DFT results

- cubic Ta2MnRu (#225): r2SCAN meta-GGA N(E) within ~0.2 eV of EF 0.719 states/eV per atom, average band velocity magnitude at EF 3.346 10⁵ m/s
- TaNi2Cu (I-4m2): GGA-PBEsol intrinsic resistivity at 300 K 63.9 μΩ·cm
- trigonal Hf3ZrO2S2 (#156): MACE-MPA-0 (machine-learned potential) (remark: without LO-TO splitting) highest Γ-point phonon frequency 359 cm^-1
- trigonal sodium indium double tungstate (#164): PET-OMat-S (machine-learned potential) (remark: without LO-TO splitting) highest Γ-point phonon frequency 951 cm^-1
- cubic Nb6TiPt (#200): GGA-PBEsol lowest zone-center optical phonon frequency (negative if imaginary) 110.1 cm^-1
- cubic Ir7Cu (#225): LAK V/N 14.4 Å3/atom
- tetragonal Mg5ZnO6 (#115), at 1.5 GPa: rigid-ion Morse (force field) V/N 14.7 Å3/atom
- hexagonal boron nitride (#187), at 4.5 GPa: DFT-LDA V/N 7.9 Å3/atom [expt.: BN (F-43m) at ambient pressure: volume 5.91 Å³/atom (diffraction)]